Simulation summary

When AgNbO3 (Pbcm) is measured, the optical gap is 2.8 eV (roughly, at an unstated temperature, by optical absorption, on a polycrystal). With hybrid DFT (HSE06), we obtain for AgNbO3 [Pbcm] a theoretical band gap of 3.33 eV. In experiments on I (Cmce), the band gap is 1.3 eV. Calculations on orthorhombic I (using the r2SCAN-rVV10 relaxed structure) with B3LYP (remark: it relaxed far from the starting structure) yield a theoretical band gap of 2.01 eV. In the lab, Ga2O3 (C2/m) shows a smallest direct gap of 4.9 eV (β, ARPES). Calculations on β-Ga2O3 [C2/m] (on the r2SCAN structure) with hybrid DFT (HSE06) yield a theoretical least direct gap of 4.20 eV. Measurements on LiPd2Ge (Fm-3m) find a = 6.01 Å (Heusler (L2_1A type), X-ray diffraction). Calculations on Heusler LiPd2Ge [Fm-3m, no. 225] with LAK yield a lattice constant a of 6.147 Å. Calculations on Nb3Br8 [R-3m] with AM05 (remark: it relaxed far from the starting structure) yield an energy of formation of -0.93 eV per atom. Calculations on CeRhIn5 [P4/mmm, no. 123] with DFT (LDA) yield a net moment of 0.09 μB per atom. In experiments on MgB2 (P6/mmm), the bulk modulus is 143.9 GPa (ceramic, resonant ultrasound spectroscopy). With DFT (r2SCAN), we obtain for AlB2-type MgB2 [P6/mmm, no. 191] a bulk modulus of 153 GPa. With hybrid DFT (HSE06), we obtain for CuAl2O4 [Fd-3m] a theoretical band gap of 2.84 eV.